- CsTlCdTiO4 in I-4: DFT (r2SCAN) volume 19 Å³ per atom
- CaGa4O7 in C2/c, P substituting for O (site 1 of 4), 1 in 14: MS-B86bl (remark: doubtful: it includes the strain energy of another functional's geometry) substitution energy 5.0 eV
- Mg4NiRh in P4/mmm: DFT-PBEsol density of states within about 0.4 eV of the Fermi level 0.411 states/eV per atom
- USb in Fm-3m, (001) surface, 18.3 Å film: DFT (LDA) calculated band gap 0.0 eV [expt.: bulk USb (NaCl type, Fm-3m): band gap = 0 eV (metallic, no gap)]
- Cd3HgSe6Zn2 in Cm, neutral vacancy on the Cd sublattice (site 2 of 3), calculated in a cell of 36 atoms: r2SCAN+rVV10 (remark: doubtful: the moment doesn't fit the electron count, so bands are partly filled on this k-mesh) net spin moment of the cell 0.500 μB, largest spin moment on one atom 0.070 μB
- AuCaSi3Sr in Fmmm, Sb on the Si site (site 1 of 2), 1/12 substitution: DFT-PBEsol substitution energy 0.5 eV
- AlGa3In3P7 in R3m, Cd on the In site (site 3 of 3), 1/9 substitution: DFT (r2SCAN) lattice constant a 3.980 Å, lattice constant c 68.97 Å, mean distance from the doped site to its 4 nearest neighbours 2.511 Å, change in volume per atom -0.253 %
- Au2SnSr3 in P4/mmm, (110) slab, 8.0 Å slab: PET-OMat-S (machine-learned potential) surface energy 0.4 J/m²
- PtS in Fm-3m: BEEF-vdW volume 16 Å³ per atom [expt.: PtS (P42/mmc): volume = 18.36 Å³/atom (diffraction)]
- GeTe (germanium telluride), Br on the Te site (2-fold site) in a sheet, 1/16 substitution: DFT (r2SCAN) (remark: doubtful) work function 4.3 eV
- TiW in R3, vanadium on the Ti site (12-fold site), 1/16 substitution: DFT-PBEsol density of states within about 0.4 eV of the Fermi level 1.099 states/eV per atom
- Mg3Au2Zn4 in C2/m, Li substituting for Zn (next to 2 Au, 6 Mg and 2 Zn), 1 in 16: DFT-PBEsol substitution energy -0.2 eV
- Cd5MgS4Te2 in Cm, neutral Te self-interstitial, calculated in a cell of 36 atoms: M06-2X calculated widest gap near the Fermi level 3.961 eV, calculated gap between filled and empty levels 3.961 eV
- PtSnTi6 in Pm-3, Au on the Pt site, 1/4 substitution: hybrid DFT (HSE06) substitution energy 1.4 eV
- Al9MoPtW in P312: r2SCAN+rVV10 density of states within about 0.4 eV of the Fermi level 0.443 states/eV per atom
- FrLi2P in Pmmn: DFT-PBEsol bulk modulus 22 GPa
- YPd2Si2, (100) film, about 8 Å thick: DFT-PBEsol work function 4.4 eV
- NiAs-type niobium monosulfide in P63/mmc, (11-20) slab, 6.5 Å slab: hybrid DFT (HSE06) density of states within about 0.2 eV of the Fermi level 0.379 states/eV per atom
- AuSbSe3Sr in P21/m: r2SCAN+SOC density of states within about 0.4 eV of the Fermi level 0.085 states/eV per atom
- AgCl (silver chloride) in R3m, (11-20) slab, 10.4 Å slab: HSE12 calculated smallest direct gap 3.317 eV [expt.: bulk AgCl (Fm-3m): smallest direct gap = 5.15 eV (single crystal, direct transition at zone centre)]
- Al3PdSi2Y3 in P-62m, (10-10) slab, 17.8 Å slab: DFT-PBEsol work function 2.9 eV
- BaCaCuN in Cmcm: PET-OMat-S (machine-learned potential) volume 24 Å³ per atom
- SSbSc2 in R3m, (11-20) slab, 9.3 Å slab: hybrid DFT (HSE06) density of states within about 0.2 eV of the Fermi level 0.183 states/eV per atom
- NbO6Ta2 in P42/mnm: r2SCAN+D3(BJ) volume 12 Å³ per atom